Simulation summary

## BiTl<sub>2</sub>OF<sub>5</sub> in I4mm, no. 107
LDA results
theoretical VBM–CBM gap: 2.1 eV

## TePBr in P3m1, no. 156
HSE06+D3(BJ) results
average electron effective mass: 0.28 m_0

## Ta4W4CuRu in Cmmm
SOGGA11 results
V/N: 17 Å³/atom

## ordered Sn<sub>0.5</sub>GeSi<sub>1.5</sub>N<sub>4</sub> in R-3m, no. 166
LDA results
average electron effective mass: 0.30 m_0

## Ti<sub>2</sub>TaC in P6<sub>3</sub>/mmc, no. 194
optB88-vdW results
DOS near E<sub>F</sub> (about ±0.2 eV): 0.953 states/eV per atom

## YRb<sub>3</sub>Cl<sub>6</sub> in R-3, no. 148
PBEsol results
remark: doubtful
hole effective mass m<sub>h</sub>* harmonically averaged over directions: 4.245 m_0

## PdNi<sub>3</sub> in Fmmm, no. 69
PBEsol results
theoretical VBM–CBM gap: 0.0 eV

## ordered TlOCl<sub>0.5</sub>I<sub>0.5</sub> in Pmm2, no. 25, +3.6% biaxial strain in the (001) plane
HSE06+D3(BJ) results
theoretical VBM–CBM gap: 0.7 eV

## Co<sub>2</sub>Si in Fm-3m, no. 225, -2% biaxial strain in the (001) plane
r²SCAN results
volumetric mass density: 6.903 g cm⁻³
mean nearest-neighbour distance: 2.252 angstrom
shortest Si–neighbor distance in the first coordination shell: 2.252 angstrom
longest Si bond length in the first coordination shell: 2.252 angstrom
out-of-plane strain normal to (001): 2.444 %
experimental value: unstrained Co2Si (C37, Pnma): density 7.28 g/cm³

## Ag<sub>3</sub>Zn<sub>3</sub>Au<sub>2</sub>La<sub>4</sub> in Fmm2, no. 42
r²SCAN results
mean Zn–neighbor distance (3 nearest neighbors): 2.668 angstrom

## Mn<sub>2</sub>N in Pnnm, no. 58
PET-OMat-S (machine-learned potential) results
compression modulus: 126 GPa

## Mg<sub>3</sub>CaH<sub>4</sub>As<sub>4</sub> in P2, no. 3
PBEsol results
formation energy per atom: -0.3 eV/atom

## CsK3AuCl3 in Pm-3m, -1.5% biaxial strain in the (111) plane
PET-OMat-S (machine-learned potential) results
V/N: 37 Å³/atom

## Fe2CoPb in F-43m
BEEF-vdW results
formation energy per atom: 0.4 eV/atom

## Si<sub>3</sub>C in R-3m, no. 166
r²SCAN results
DOS near E<sub>F</sub> (about ±0.2 eV): 0.131 states/eV per atom

## K2TiRuC6 in Fm-3m
SevenNet-0 (machine-learned potential) results
Voigt–Reuss–Hill shear modulus: 40.30 GPa
Hill-averaged Young's modulus: 109.3 GPa
c<sub>11</sub>: 217.3 GPa
c<sub>12</sub>: 80.23 GPa
c<sub>44</sub>: 27.83 GPa
VRH Poisson's ratio: 0.355

## SnLiN in P6<sub>3</sub>mc, no. 186
LDA results
remark: doubtful: it includes the strain energy of another functional's geometry
formation energy per atom: -0.4 eV/atom

## ZnCo<sub>2</sub>Nb in Fm-3m, no. 225
PBEsol results
net magnetic moment μ: 0.2 μB per atom

## Al<sub>2</sub>InP<sub>2</sub>Sb in I-4m2, no. 119, at 4 GPa
PBEsol results
remark: without LO-TO splitting
highest phonon wavenumber at q = 0 (without LO–TO splitting): 424 cm-1

## PbCsBr<sub>3</sub> in I4/mcm, no. 140
HISS results
V/N: 41 Å³/atom
experimental value: PbCsBr3 (Pnma): volume 39.83 Å³/atom (diffraction)

## Na<sub>2</sub>KPOS<sub>3</sub> in Cm, no. 8
SOGGA results
theoretical direct gap E<sub>g</sub>,dir: 3.170 eV

## chalcopyrite ZnSnN2 in I-42d, +1% uniaxial strain along [001]
PBEsol results
V/N: 13 Å³/atom

## Be<sub>4</sub>NaAs<sub>3</sub> in P4/mmm, no. 123
PBEsol results
lowest zone-centre optic mode frequency (negative when imaginary): 66.06 cm-1

## MoTa<sub>3</sub>AsP<sub>3</sub> in Amm2, no. 38
PET-OMAD-S (machine-learned potential) results
Voigt–Reuss–Hill shear modulus: 108.8 GPa
Hill-averaged Young's modulus: 275.2 GPa
VRH Poisson's ratio: 0.265
aggregate compressional wave velocity V<sub>P</sub>: 5.615 km/s
shear sound speed (polycrystalline): 3.176 km/s
Debye temperature Θ<sub>D</sub> from the average sound velocity: 421.6 K